Simulation summary

tetragonal ordered Hf0.75Zr0.25O2 [No. 111]
functional: PET-MAD-S 1.6 (machine-learned potential)
volume per atom: 11.2 Å³/atom

CdMnZnS3 [Imm2], -1.5% biaxial strain in the (001) plane
functional: GGA-PBEsol
volume per atom: 20.9 Å³/atom

tetragonal Sr3CuFe2O6 [No. 123], +1.6% biaxial strain in the (001) plane
functional: vdW-DF2
net spin moment: 0.55 μB per atom

trigonal TaReS2Se2 [No. 156]
functional: DFT-LDA
remark: doubtful: it includes the strain energy of another functional's geometry
formation energy per atom: -0.67 eV per atom

monoclinic YScAlN3 [No. 12], at 1.5 GPa
functional: SCAN
hole effective mass (harmonic mean over directions): 0.423 m_e

sphalerite-type cadmium(II) selenide
functional: r²SCAN
Poisson's ratio (Hill): 0.366
aggregate compressional wave velocity VP: 3.628 km/s
transverse sound velocity vt of the polycrystalline aggregate: 1.666 km/s
ΘD (elastic): 182.5 K
lab value: CdSe (P63mc): Poisson's ratio 0.37, longitudinal speed of sound 3.86 km/s (300 K), transverse speed of sound 1.54 km/s (300 K), Debye temperature 181 K

orthorhombic CsNiSO4 [No. 62]
functional: r²SCAN
maximum local spin moment: 1.000 Bohr magnetons

CaI2 [Pnnm]
functional: GGA-PBEsol
volume per atom: 39.8 Å³/atom

orthorhombic ordered W0.25Mo0.75S2 [No. 44], -0.8% biaxial strain in the (010) plane
functional: vdW-DF-cx
calculated minimum direct energy gap: 1.499 eV

tetragonal Sr2PbTiO6 [No. 99]
functional: LAK
calculated E_gap: 1.38 eV

trigonal NbSeTe [No. 156], +1.5% biaxial strain in the (0001) plane
functional: PBE+D3(BJ)
volume per atom: 23.2 Å³/atom

Li2PdH4 [I4/mmm]
functional: GGA-PBEsol
lattice parameter along the a axis: 4.771 angstrom
lattice parameter c: 5.568 angstrom
mass per unit volume: 3.257 g/cm³
mean nearest-neighbour (NN) spacing: 1.798 angstrom

monoclinic Ti2IrPtSi4 [No. 6], +1.5% shear strain between [010] and [100]
functional: vdW-DF-C09
electronic DOS in a window of about ±0.2 eV centered on the Fermi energy: 0.443 states/eV per atom

Heusler Co2FeSn [Fm-3m]
functional: PET-OMat-S (machine-learned potential)
remark: without LO-TO splitting
top zone-centre optical mode: 222 cm^-1

rhombohedral barium metatitanate, +0.8% uniaxial strain along [0001]
functional: GLLB-SC
calculated minimum direct energy gap: 4.688 eV
lab value: unstrained BaTiO3 (P4mm): smallest direct gap 3.05 eV (298 K, optical absorption)

NbSi3C4 [P3m1]
functional: r²SCAN
volume per atom: 11.3 Å³/atom

cubic NaO3F [No. 198]
functional: PBE0@PBE
calculated minimum direct energy gap: 6.195 eV

orthorhombic Sr3Al2Sn2 [No. 71], +4.5% biaxial strain in the (001) plane
functional: GGA-PBEsol
lattice parameter along the a axis: 4.662 angstrom
unit-cell edge length b: 5.107 angstrom
lattice parameter c: 19.40 angstrom
mass per unit volume: 3.986 g/cm³
mean nearest-neighbour (NN) spacing: 3.008 angstrom
minimum first-shell distance around Sn: 2.764 angstrom
lab value: Sr3Al2Sn2 (Immm): a = 4.465, b = 4.944, c = 19.795 Å (diffraction, on the paper's own axes)

tetragonal TaGeSi [No. 107], +2% uniaxial strain along [110]
functional: GGA-PBE
lattice parameter along the a axis: 3.378 angstrom
lattice parameter c: 8.350 angstrom
mass per unit volume: 9.820 g/cm³
mean nearest-neighbour (NN) spacing: 2.731 angstrom
minimum first-shell distance around Si: 2.719 angstrom
distance from Si to its farthest first-shell neighbor: 2.833 angstrom

Y2MnSe4 [Fd-3m], on the lattice of Y2ZnSe4
functional: HSE
calculated E_gap: 1.59 eV

tetragonal ordered MgS0.6Se0.4 [No. 119]
functional: DFT-LDA
average electron effective mass: 0.21 m_e

monoclinic Pb2Se2VO8Cl [No. 4], at 2 GPa
functional: GGA-PBEsol
calculated E_gap: 1.20 eV
lab value: Pb2Se2VO8Cl (monoclinic) at ambient pressure: band gap 2.41 eV

tetragonal nickel disilicide (NiSi2) [No. 140], +0.8% biaxial strain in the (001) plane
functional: GFN1-xTB (tight binding)
strain energy per atom: 0.567 meV atom⁻¹
average in-plane normal stress (+ tensile, − compressive): 0.882 GPa

rhombohedral PbB2SnO6 [No. 148]
functional: MACE-MPA-0 (machine-learned potential)
lowest zone-centre optic mode frequency (negative when imaginary): 78.50 cm^-1

HfSnO4 [P-421m]
functional: GGA-PBE
calculated minimum direct energy gap: 2.153 eV

orthorhombic Ga2AlNSb2 [No. 44]
functional: GGA-PBE
electronic DOS in a window of about ±0.2 eV centered on the Fermi energy: 0.313 states/eV per atom

ordered PbS0.5Se0.5, ultrathin sheet, -0.75% biaxial strain in its plane
functional: PBE0@PBE
remark: doubtful
VBM depth below vacuum: 4.79 eV

tetragonal SrScB4C4 [No. 83]
functional: PET-OMAD-S (machine-learned potential)
volume per atom: 10.1 Å³/atom

Cu2O [Pn-3m], +2.4% biaxial strain in the (110) plane
functional: PBE0
calculated E_gap: 2.73 eV
lab value: unstrained Cu2O (cuprite, Pn-3m): band gap 2.1 eV

hexagonal Ni4Bi3Sb [No. 187], on the lattice of Pd4Bi3Sb
functional: GGA-PBE
electronic DOS in a window of about ±0.2 eV centered on the Fermi energy: 0.817 states/eV per atom

rhombohedral lead zirconate titanate 50/50 (Pb2ZrTiO6) [No. 160], -0.8% biaxial strain in the (0001) plane
functional: DFT-LDA
hole effective mass (harmonic mean over directions): 0.579 m_e
strain energy per atom: 1.627 meV atom⁻¹
average in-plane normal stress (+ tensile, − compressive): -2.525 GPa

tetragonal NaW7 [No. 115], -1.5% biaxial strain in the (110) plane
functional: GGA-PBE
volume per atom: 16.3 Å³/atom